Calculated properties

HSE06@PBE run on monoclinic Pb2Si3C5 (C2, monoclinic) finished: calculated smallest valence-to-conduction band gap at the same k-point = 2.765 eV
PBE run on Sn3Ge3N8 (R-3m) finished: Debye temperature (elastic) = 608.9 K
PET-OMAD-S (machine-learned potential) run on Li2AuSn (F-43m), at 5 GPa finished: wavenumber of the lowest-lying optical phonon at the Brillouin zone centre (negative if imaginary) = 137.2 cm^-1
PBEsol run on rhombohedral NaLiNb2O6 (R3, rhombohedral), biaxially strained by -3.6% in the (0001) plane (remark: doubtful: the result may have an error that comes from the set-up or the analysis) finished: average electron effective mass = 1.53 m0
MACE-MPA-0 (machine-learned potential) run on MnNbP2 (P-3m1) finished: Hill-averaged shear modulus GH = 92.49 GPa, Young's modulus E in the Hill approximation = 229.6 GPa, elastic constant C11 = 209.1 GPa, elastic constant C12 = 96.60 GPa, elastic constant C13 = 111.5 GPa, elastic constant C33 = 297.3 GPa
PBEsol run on monoclinic Co5Pd2 (C2/m, monoclinic) finished: volume per atom = 12 Å^3/atom
PBE+D3(BJ) run on cubic S (sulphur) (Pm-3m, cubic) finished: DOS near EF (about ±0.2 eV) = 0.445 states/eV per atom
GW (G0W0@PBE) run on CsRbCl2 (P-3m1), +3% biaxial strain in the (0001) plane, other dimensions held finished: calculated Eg = 7.5 eV
PBE+D3(BJ) run on WMoS4 (Pm) finished: calculated smallest valence-to-conduction band gap at the same k-point = 1.584 eV [lab value: WMoS4 (alloy, P63/mmc): smallest direct gap 1.92 eV (80 K, reflectance)]
PBE run on cubic strontium fluoride, +1.6% biaxial strain in (110), no Poisson relaxation finished: average electron effective mass = 0.52 m0
rigid-ion Morse (force field) run on monoclinic GeSi2O6 (C2, monoclinic), -2.4% strain applied along the [100] axis finished: volume per atom = 14 Å^3/atom
LDA run on cubic SrFCl (F-43m, cubic) finished: unit cell dimension a = 6.346 angstrom, volumetric mass density = 3.692 g/cm3, average nearest-neighbor distance = 2.748 angstrom
LDA run on GeSSe, nanosheet finished: average nearest-neighbor distance = 2.428 angstrom, thickness excluding van der Waals radii = 3.055 angstrom, unit cell dimension a = 3.447 angstrom, b = 17.95 angstrom, mean Ge-site bond distance (CN = 6) = 2.461 angstrom
PBEsol run on rhombohedral Hf2CN (R-3m, rhombohedral), biaxially strained by -1% in the (0001) plane finished: volume per atom = 12 Å^3/atom
SevenNet-l3i5+D3(BJ) (machine-learned potential) run on rhombohedral NaAsSe2 (R-3m, rhombohedral) finished: elastic constant C44 = 21.95 GPa, ν_VRH = 0.285, speed of sound (longitudinal, polycrystalline) = 4.026 km s⁻¹, isotropic aggregate VS = 2.206 km s⁻¹, Debye temperature (elastic) = 258.6 K
PBE run on monoclinic Ti4PtSi3 (Pm, monoclinic), -1.5% strain applied along the [001] axis finished: DOS near EF (about ±0.2 eV) = 0.796 states/eV per atom, strain energy = 1.336 meV/atom, longitudinal stress in uniaxial tension (+) or compression (−) = -1.627 GPa